CaHfO2S (P4/mmm) by GGA-PBEsol (remark: without LO-TO splitting) => highest-frequency Γ mode without LO–TO splitting 569 1/cm
ZrHfO4 (I-4m2) by GGA-PBE (remark: without LO-TO splitting) => highest-frequency Γ mode without LO–TO splitting 618 1/cm
marcasite-type iron diselenide, +3% uniaxial strain along [001], other dimensions held by MACE-MPA-0 (machine-learned potential) (remark: without LO-TO splitting) => highest-frequency Γ mode without LO–TO splitting 229 1/cm
antifluorite sodium monoxide, +1.2% uniaxial strain along [111] by LDA (remark: without LO-TO splitting) => highest-frequency Γ mode without LO–TO splitting 309 1/cm
zinc-blende InAs (F-43m), +1% biaxial strain in the (001) plane by GGA-PBE (remark: without LO-TO splitting) => highest-frequency Γ mode without LO–TO splitting 199 1/cm [observed: unstrained InAs (F-43m): highest zone-centre phonon 221.8 cm⁻¹ (polycrystal, 295 K, micro-Raman)]
lithium iodide (LiI) (P63mc) by GGA-PBE (remark: without LO-TO splitting) => highest-frequency Γ mode without LO–TO splitting 307 1/cm [observed: LiI (Fm-3m): highest zone-centre phonon 144 cm⁻¹ (film, far-infrared transmission)]
NaO (P-62m) by GGA-PBEsol (remark: without LO-TO splitting) => highest-frequency Γ mode without LO–TO splitting 869 1/cm [observed: highest zone-centre phonon 793 cm⁻¹ (powder, Raman spectroscopy)]
boron nitride (BN), sheet by PET-OMAD-S (machine-learned potential) (remark: without LO-TO splitting) => highest-frequency Γ mode without LO–TO splitting 1339 1/cm
ordered InAs0.5P0.5 (P-4m2), +2.4% biaxial strain in the (001) plane, other dimensions held by PET-OMAD-S (machine-learned potential) (remark: without LO-TO splitting) => highest-frequency Γ mode without LO–TO splitting 277 1/cm
zirconium disulphide (ZrS2), sheet by GGA-PBEsol (remark: without LO-TO splitting) => highest-frequency Γ mode without LO–TO splitting 343 1/cm
SrPbTi2O6 (P4mm) by MACE-MPA-0 (machine-learned potential) (remark: without LO-TO splitting) => highest-frequency Γ mode without LO–TO splitting 719 1/cm
SrCd2O3 (Cmmm) by CHGNet 0.3.0 (machine-learned potential) (remark: without LO-TO splitting) => highest-frequency Γ mode without LO–TO splitting 559 1/cm
InGa2As3 (I-4m2), +0.8% biaxial strain in the (001) plane by GFN1-xTB (tight binding) (remark: without LO-TO splitting) => highest-frequency Γ mode without LO–TO splitting 234 1/cm
AlCu (R-3m), +2.4% uniaxial strain along [0001] by EAM (force field) (remark: without LO-TO splitting) => highest-frequency Γ mode without LO–TO splitting 298 1/cm
Sr2NCl (R-3m), +2% biaxial strain in the (0001) plane by GGA-PBEsol (remark: without LO-TO splitting) => highest-frequency Γ mode without LO–TO splitting 368 1/cm
Li2CdSnS4 (I-42m) by PET-OMat-S+D3(BJ) (machine-learned potential) (remark: without LO-TO splitting) => highest-frequency Γ mode without LO–TO splitting 402 1/cm
ordered Hf0.5Ti0.5O2 (I-4m2), -0.8% biaxial strain in the (001) plane by MACE-MPA-0 (machine-learned potential) (remark: without LO-TO splitting) => highest-frequency Γ mode without LO–TO splitting 628 1/cm
CoRuSi4 (I41/amd) by MACE-MPA-0 (machine-learned potential) (remark: without LO-TO splitting) => highest-frequency Γ mode without LO–TO splitting 383 1/cm
CsHClF (Ima2), -1% biaxial strain in the (010) plane by GGA-PBEsol (remark: without LO-TO splitting) => highest-frequency Γ mode without LO–TO splitting 2349 1/cm
Pb2ZrHfO6 (P4mm) by SevenNet-0 (machine-learned potential) (remark: without LO-TO splitting) => highest-frequency Γ mode without LO–TO splitting 751 1/cm
In2ScAlN4 (Cm), on the lattice of In2GaAlN4 by GGA-PBE (remark: without LO-TO splitting) => highest-frequency Γ mode without LO–TO splitting 664 1/cm
RbMg2AsSe (I-4m2) by PET-OMAD-S+D3(BJ) (machine-learned potential) (remark: without LO-TO splitting) => highest-frequency Γ mode without LO–TO splitting 328 1/cm
Hg3S2Te (P3m1) by GGA-PBE (remark: without LO-TO splitting) => highest-frequency Γ mode without LO–TO splitting 250 1/cm
Sc2Ge2Te5 (P-3m1) by rVV10 (remark: without LO-TO splitting) => highest-frequency Γ mode without LO–TO splitting 227 1/cm
Sr2HfSnO6 (C2/m) by LDA (remark: without LO-TO splitting) => highest-frequency Γ mode without LO–TO splitting 811 1/cm
platinum disulphide (PtS2) (P-3m1), +2% uniaxial strain along [1-100] by MACE-MPA-0+D3(BJ) (machine-learned potential) (remark: doubtful: it relaxed to a cell whose proportions differ from the given one's by over 8%; without LO-TO splitting) => highest-frequency Γ mode without LO–TO splitting 322 1/cm [observed: PtS2 (P-3m1): highest zone-centre phonon 343 cm⁻¹ (film, Raman)]
SrCdOTe (Cmcm) by SevenNet-l3i5 (machine-learned potential) (remark: without LO-TO splitting) => highest-frequency Γ mode without LO–TO splitting 510 1/cm
rock-salt tantalum(IV) carbide by PW91 (remark: without LO-TO splitting) => highest-frequency Γ mode without LO–TO splitting 538 1/cm
ordered Cd0.5Zn0.5O (P3m1), at 20 GPa by AM05 (remark: without LO-TO splitting) => highest-frequency Γ mode without LO–TO splitting 667 1/cm
layered perovskite Li2SrTa2O7 (I4/mmm), +2.4% biaxial strain in the (001) plane, other dimensions held by GGA-PBE (remark: without LO-TO splitting) => highest-frequency Γ mode without LO–TO splitting 755 1/cm
MgCd2STe2 (Imm2) by GGA-PBE (remark: without LO-TO splitting) => highest-frequency Γ mode without LO–TO splitting 290 1/cm
ordered Mg0.5Zn0.5O (P3m1), +1% biaxial strain in the (11-20) plane by MACE-MPA-0 (machine-learned potential) (remark: without LO-TO splitting) => highest-frequency Γ mode without LO–TO splitting 501 1/cm